First-principles data

When rhombohedral SSeSn<sub>2</sub> (R-3m) is calculated with rev-vdW-DF2 (remark: doubtful: it includes the strain energy of another functional's geometry), the formation energy is -0.5 eV per atom.
When TaNi2 (I4/mmm) is calculated with DFT (PBEsol), the formation energy is -0.3 eV per atom.
We ran PET-OMat-S (machine-learned potential) on WNbC2 (R-3m) and found that its formation energy is -0.1 eV per atom.
When tetragonal palladium disulfide (PdS<sub>2</sub>) (I4<sub>1</sub>/amd) is calculated with SevenNet-l3i5 (machine-learned potential), the formation energy is 0.0 eV per atom. When PdS2 (Pbca) is measured, the formation enthalpy is -78 kJ/mol (give or take 0.044, at 298 K).
We ran PBEsol+SOC on orthorhombic AuLiP<sub>2</sub>Y (Pmmm) (remark: doubtful: it includes the strain energy of another functional's geometry) and found that its formation energy is -0.8 eV per atom.
When rhombohedral GaN<sub>5</sub>Sc<sub>2</sub>Y<sub>2</sub> (R3m) is calculated with DFT-LDA (remark: doubtful: it includes the strain energy of another functional's geometry), the formation energy is -1.8 eV per atom.
We ran DFT-LDA on Ge4SSeTe2 (Pm, no. 6) (remark: doubtful: it includes the strain energy of another functional's geometry) and found that its formation energy is -0.1 eV per atom.
We ran MACE-MPA-0 (machine-learned potential) on Ni2InSb (Immm) and found that its formation energy is 0.0 eV per atom.
When orthorhombic LaNO<sub>2</sub>Zr (I2<sub>1</sub>2<sub>1</sub>2<sub>1</sub>) is calculated with SevenNet-l3i5 (machine-learned potential), the formation energy is -2.7 eV per atom.
We ran DFT (PBEsol) on orthorhombic AsCNbW (Pmma) and found that its formation energy is -0.1 eV per atom.
We ran r2SCAN meta-GGA on a 2D sheet of S<sub>2</sub>Se<sub>2</sub>SnTa and found that its formation energy is -0.5 eV per atom.
When cubic ruthenium monosilicide (RuSi) (F-43m) is calculated with DFT (PBEsol) (remark: doubtful: it includes the strain energy of another functional's geometry), the formation energy is 0.4 eV per atom. Measurements on RuSi (phase not stated) find a formation enthalpy of -84.098 kJ/mol.